| formula | space group | system | method | remark | result | measured |
|---|---|---|---|---|---|---|
| FeCo2Pt | Fm-3m | in the FeCo2Ge lattice | PBE | - | N(E) within ~0.2 eV of E_F 1.362 states/eV per atom; ⟨v_F⟩ 2.435 10⁵ m/s; spin polarization near E_F -76.31 %; maximum spin magnetic moment on a single atom 2.713 μB; direction-averaged Drude plasma frequency 6.029 eV; direction-averaged ρλ 6.114 10⁻¹⁶ Ω m² | - |
| Fe6CoPt | P4/mmm | (100) plane strained biaxially by +0.8% | PBEsol | - | N(E) within ~0.2 eV of E_F 0.637 states/eV per atom; spin polarization near E_F -40.27 %; maximum spin magnetic moment on a single atom 2.706 μB; energy difference ΔE with respect to the unstrained lattice 1.689 meV atom⁻¹; average in-plane stress (σ_xx + σ_yy)/2 (tensile > 0) 3.006 GPa | - |
| ordered Sn0.125Ge0.875 | Cm | (001) plane strained biaxially by +2% | SCAN | - | N(E) within ~0.2 eV of E_F 0.028 states/eV per atom | - |
| AlCu | Pmmn | (010) plane strained biaxially by +3.6% | PBE | - | N(E) within ~0.2 eV of E_F 0.287 states/eV per atom; ⟨v_F⟩ 8.446 10⁵ m/s; average in-plane stress (σ_xx + σ_yy)/2 (tensile > 0) 2.886 GPa | - |
| WHfS3Te | P3m1 | at 1.5 GPa | PBE+D3(BJ) | - | N(E) within ~0.2 eV of E_F 0.387 states/eV per atom | - |
| HgInO2 | P4mm | - | PBE+D3(BJ) | - | N(E) within ~0.2 eV of E_F 0.354 states/eV per atom | - |
| IrPtSi2 | Pmn2_1 | ε = +1% along [100], all other strain components zero | r²SCAN | - | N(E) within ~0.2 eV of E_F 0.123 states/eV per atom; energy difference ΔE with respect to the unstrained lattice 1.460 meV atom⁻¹; uniaxial normal stress (compression negative) 3.161 GPa | - |
| IrPt3Si4 | Pm | -1% uniaxial strain along [001] | PBE | - | N(E) within ~0.2 eV of E_F 0.240 states/eV per atom; energy difference ΔE with respect to the unstrained lattice 1.037 meV atom⁻¹; uniaxial normal stress (compression negative) -2.147 GPa | - |
| Cd2AsBr | R-3m | in the Cd2AsI lattice | PBE | - | N(E) within ~0.2 eV of E_F 0.228 states/eV per atom; ⟨v_F⟩ 5.496 10⁵ m/s | - |
| RhCuAl4 | I422 | - | rSCAN | - | N(E) within ~0.2 eV of E_F 0.368 states/eV per atom | - |
| VSSe | P-6m2 | - | PBE+D3(BJ) | - | N(E) within ~0.2 eV of E_F 0.492 states/eV per atom; spin polarization near E_F -26.87 %; maximum spin magnetic moment on a single atom 0.754 μB | - |
| ScTaB2 | Pmn21 | - | PBEsol | - | N(E) within ~0.2 eV of E_F 0.512 states/eV per atom | - |
| LiZrNbAg | Pmm2 | in the LiZrNbCu lattice | LDA | - | N(E) within ~0.2 eV of E_F 0.760 states/eV per atom | - |
| CoRu | R-3m | - | WC | not the ground state | N(E) within ~0.2 eV of E_F 1.382 states/eV per atom; ⟨v_F⟩ 4.066 10⁵ m/s | - |
| PdAg3 | I4/mmm | +1.5% uniaxial strain along [001] | r²SCAN | - | N(E) within ~0.2 eV of E_F 0.273 states/eV per atom; ⟨v_F⟩ 10.78 10⁵ m/s | - |
| NbW | Cmmm | at 3 GPa | PBE | - | N(E) within ~0.2 eV of E_F 0.655 states/eV per atom | - |
| hexagonal Ni2In | - | - | PBEsol | doubtful | N(E) within ~0.2 eV of E_F 0.660 states/eV per atom | - |
| TaWS2Se2 | P3m1 | +0.75% uniaxial strain along [11-20] | optB88-vdW | - | N(E) within ~0.2 eV of E_F 0.435 states/eV per atom | - |
| RhAl3 | Pm-3m | - | revPBE | - | N(E) within ~0.2 eV of E_F 0.312 states/eV per atom; ⟨v_F⟩ 6.061 10⁵ m/s | - |
| ordered WGe0.5Si1.5 | Cm | (001) plane strained biaxially by -2.4% | PBE | - | N(E) within ~0.2 eV of E_F 0.126 states/eV per atom; energy difference ΔE with respect to the unstrained lattice 26.25 meV atom⁻¹; average in-plane stress (σ_xx + σ_yy)/2 (tensile > 0) -12.80 GPa | - |
| ZrV2SSe5 | P3m1 | -2.4% biaxial strain in the (0001) plane | r²SCAN | - | N(E) within ~0.2 eV of E_F 0.393 states/eV per atom; spin polarization near E_F 62.52 %; maximum spin magnetic moment on a single atom 1.302 μB | - |
| Cu2MgSiO4 | P-3m1 | - | optB88-vdW | doubtful | N(E) within ~0.2 eV of E_F 0.339 states/eV per atom | - |
| Fe2PCl | P4mm | - | rev-vdW-DF2 | - | N(E) within ~0.2 eV of E_F 0.672 states/eV per atom; ⟨v_F⟩ 2.321 10⁵ m/s; spin polarization near E_F -23.65 %; maximum spin magnetic moment on a single atom 2.077 μB | - |
| AgCuAl2 | P4mm | in the AgCuIn2 lattice | rev-vdW-DF2 | - | N(E) within ~0.2 eV of E_F 0.424 states/eV per atom | - |
| NbWO4 | I-4m2 | - | r²SCAN | - | N(E) within ~0.2 eV of E_F 0.231 states/eV per atom | - |
| FeAl | Pm-3m | - | PBEsol | - | N(E) within ~0.2 eV of E_F 1.122 states/eV per atom; ⟨v_F⟩ 3.039 10⁵ m/s; spin polarization near E_F -76.30 %; maximum spin magnetic moment on a single atom 0.759 μB | ordered moment 0 μB (for Fe) |
| ScIn2P2As | P-6m2 | at 3 GPa | optB88-vdW | - | N(E) within ~0.2 eV of E_F 0.194 states/eV per atom | - |
| TlAgSe | P4/mmm | at 15 GPa | LDA | - | N(E) within ~0.2 eV of E_F 0.398 states/eV per atom | - |
| LiAgFeTe2 | C2/m | - | PBEsol | not the ground state | N(E) within ~0.2 eV of E_F 0.924 states/eV per atom; spin polarization near E_F -68.44 %; maximum spin magnetic moment on a single atom 2.855 μB | - |
| rock-salt NbC | - | - | WC | - | N(E) within ~0.2 eV of E_F 0.363 states/eV per atom; ⟨v_F⟩ 8.156 10⁵ m/s; polycrystalline shear modulus in the Voigt-Reuss-Hill approximation 211.4 GPa; Hill Young's modulus E_H 519.1 GPa; elastic stiffness coefficient c11 701.0 GPa; elastic stiffness coefficient c12 126.3 GPa | shear modulus 198 GPa (room-temperature experiment of Brown et al. 1966), Young's modulus 580 GPa, C11 620 GPa (rock salt, single crystal), C12 200 GPa (rock salt, single crystal) |
| fcc Fe | Fm-3m | - | r²SCAN | not the ground state | N(E) within ~0.2 eV of E_F 0.812 states/eV per atom; ⟨v_F⟩ 4.345 10⁵ m/s; spin polarization near E_F -68.36 %; maximum spin magnetic moment on a single atom 2.853 μB | ordered moment 0.7 μB (γ (fcc), for Fe, approximate, metastable γ-Fe at low temperature) |
| Ta3TiVC5 | I4mm | - | SCAN | - | N(E) within ~0.2 eV of E_F 0.391 states/eV per atom | - |